DFT results

| Crystal | Space group | measured | Theory | Volume [Å³ per atom] |
|---|---|---|---|---|
| rhombohedral Ba4ThSb2Se3 | R3m | - | r2SCAN+rVV10 | 36.9 |
| orthorhombic barium aluminate (BaAl2O4) | Ama2 | BaAl2O4 (P6322): volume = 14.82 Å³/atom (diffraction) | r²SCAN | 14.8 |